Calculated properties

With r2SCAN meta-GGA, we obtain for SbPbS₂ (P6₃/mmc, No. 194) a cell volume per atom of 27 Å³ per atom. Calculations on Fe₂CoNi (Cm, No. 8) (at p = 10 GPa) with DFT (PBE) yield a cell volume per atom of 11 Å³ per atom. Calculations on TaNb₂AsO₁₀ (Pm, No. 6) (at p = 2.5 GPa) with PET-OMat-S (machine-learned potential) yield a cell volume per atom of 15 Å³ per atom. With DFT (PBE), we obtain for Li2GeS3 (Cc) a cell volume per atom of 21 Å³ per atom. Calculations on SnCdZn4O6 (R3) with DFT-LDA yield a cell volume per atom of 13 Å³ per atom. Calculations on MnFeCo₂ (I-4m2, No. 119) with DFT (PBE) (remark: not the ground state) yield a cell volume per atom of 11 Å³ per atom. Measurements on unstrained C (Fd-3m) find a volume of 5.67 Å³/atom (313 K, diffraction). With DFT (PBE), we obtain for C (Fd-3m, No. 227) (+2% (110) biaxial strain) a cell volume per atom of 6 Å³ per atom. In the lab, Cd (P63/mmc) shows a volume of 21.59 Å³/atom (diffraction). With r2SCAN+SOC, we obtain for hcp Cd a cell volume per atom of 22 Å³ per atom. With DFT (PBEsol), we obtain for Ag2PbGeS4 (Aem2) a cell volume per atom of 24 Å³ per atom. With PET-OMat-S+D3(BJ) (machine-learned potential), we obtain for Ga₂SiTe (P3m1, No. 156) (-1% (0001) biaxial strain) a cell volume per atom of 25 Å³ per atom. Calculations on BaPbTi₂O₆ (I4mm, No. 107) with PET-OMat-S+D3(BJ) (machine-learned potential) yield a cell volume per atom of 13 Å³ per atom. In the lab, Ti2O3 (R-3c) shows a volume of 10.53 Å³/atom (diffraction). Calculations on Ti₂O₃ (R-3m, No. 166) with PBE+U (remark: doubtful: it relaxed to a cell whose proportions differ from the given one's by over 8%) yield a cell volume per atom of 23 Å³ per atom. Calculations on YScO₃ (P3m1, No. 156) with SevenNet-0 (machine-learned potential) yield a cell volume per atom of 13 Å³ per atom. With DFT (PBEsol), we obtain for LaPd₃N₂I₂ (Cc, No. 9) a cell volume per atom of 23 Å³ per atom. Experiment gives YNbO4 (C2/c) a volume of 12.36 Å³/atom (diffraction). Calculations on YNbO₄ (P-4m2, No. 115) with r2SCAN meta-GGA yield a cell volume per atom of 11 Å³ per atom. Measurements on unstrained NaPO3 (P21/c) find a volume of 13.00 Å³/atom (diffraction). With r2SCAN meta-GGA, we obtain for NaPO₃ (R-3c, No. 167) (+1.5% (0001) biaxial strain) a cell volume per atom of 14 Å³ per atom. Calculations on Ca₃Ga (Fm-3m, No. 225) (at p = 2 GPa) with r2SCAN meta-GGA yield a cell volume per atom of 28 Å³ per atom. Calculations on RhCu (Cmmm, No. 65) with MACE-MPA-0 (machine-learned potential) yield a cell volume per atom of 13 Å³ per atom. With DFT (PBEsol), we obtain for Si₃Ge₃N₈ (R3, No. 146) a cell volume per atom of 10 Å³ per atom. With PET-OMat-S (machine-learned potential), we obtain for HfPt₆Si₆ (P6/mmm, No. 191) (at p = 5 GPa) a cell volume per atom of 15 Å³ per atom. With DFT (PBE), we obtain for NbAlBi (Cc, No. 9) a cell volume per atom of 22 Å³ per atom. With PET-OMat-S (machine-learned potential), we obtain for Ni5AuZn6 (Pmmm) (-0.5% uniaxial strain along [100]) a cell volume per atom of 13 Å³ per atom. Calculations on Ti₃Ni₃GeSi₂ (P-62m, No. 189) (at p = 12 GPa) with CHGNet 0.3.0 (machine-learned potential) yield a cell volume per atom of 13 Å³ per atom. Calculations on WMoS2Te2 (Cm) (+0.75% biaxial strain in the (100) plane) with r2SCAN+D3(BJ) yield a cell volume per atom of 22 Å³ per atom. Calculations on ZrGeN₂ (P4/mmm, No. 123) with DFT (PBEsol) yield a cell volume per atom of 12 Å³ per atom. As measured, SnO2 (P42/mnm) has a volume of 11.92 Å³/atom (diffraction). With DFT (PBE), we obtain for rutile SnO₂ (P4₂/mnm, No. 136) a cell volume per atom of 13 Å³ per atom. Calculations on In₆PNAs₄ (Pmm2, No. 25) (-1.2% (001) biaxial strain) with PET-OMat-S (machine-learned potential) yield a cell volume per atom of 26 Å³ per atom. In the lab, BaTiO3 (R3m) shows a volume of 12.84 Å³/atom (diffraction). Calculations on rhombohedral BaTiO₃ (R3m, No. 160) with PET-OMAD-S (machine-learned potential) yield a cell volume per atom of 13 Å³ per atom. Calculations on Zn₂SeTe (P3m1, No. 156) with DFT-LDA yield a cell volume per atom of 24 Å³ per atom. With DFT (PBEsol), we obtain for SiGe (Cm) a cell volume per atom of 23 Å³ per atom. With MACE-MPA-0 (machine-learned potential), we obtain for TiNbO₄ (Cmmm, No. 65) a cell volume per atom of 12 Å³ per atom. Measurements on unstrained MoBr3 (Pmmn) find a volume of 28.53 Å³/atom (diffraction). With PBE+D3(BJ), we obtain for MoBr3 (P63/mcm) (+0.8% biaxial strain in the (10-10) plane) a cell volume per atom of 28 Å³ per atom.